Calculated properties

When Rb2LiAlF6 (Fm-3m) is calculated with PET-MAD-S 1.6 (machine-learned potential), the volume is 13.2 Å³/atom. We ran r2SCAN+D3(BJ)-ATM on K<sub>2</sub>LiInCl<sub>6</sub> (P-3m1, no. 164) and found that its volume is 25.7 Å³/atom. When Hf<sub>2</sub>NbRu<sub>2</sub>Cu (P4mm, no. 99) is calculated with PET-OMat-S (machine-learned potential), the volume is 16.6 Å³/atom. We ran PBEsol on SrAgGaGe<sub>2</sub> (I-4m2, no. 119) and found that its volume is 21.1 Å³/atom. When V<sub>5</sub>Pt (C2/m, no. 12) is calculated with PBEsol, the volume is 13.2 Å³/atom. We ran r2SCAN+D3(BJ) on HfZrPtSe<sub>3</sub>STe<sub>2</sub> (Cm, no. 8) and found that its volume is 25.2 Å³/atom. We ran AM05 on Ti<sub>2</sub>IrSi<sub>2</sub> (Immm, no. 71) and found that its volume is 14.5 Å³/atom. We ran PET-OMat-S (machine-learned potential) on Cd<sub>2</sub>MgSSe<sub>2</sub> (P3m1, no. 156) and found that its volume is 27.6 Å³/atom. We ran MACE-MPA-0 (machine-learned potential) on Ge3C (R-3m) (+1.6% biaxial strain in the (0001) plane) and found that its volume is 17.7 Å³/atom. In the lab, Sc6WO12 (R-3) shows a volume of 11.66 Å³/atom (diffraction). We ran HISS on Sc<sub>6</sub>WO<sub>12</sub> (R-3, no. 148) and found that its volume is 11.2 Å³/atom. We ran HSE06 on LuOF (P21/c) and found that its volume is 13.5 Å³/atom. We ran HSE06 on GeSi3O8 (P-4) and found that its volume is 15.5 Å³/atom.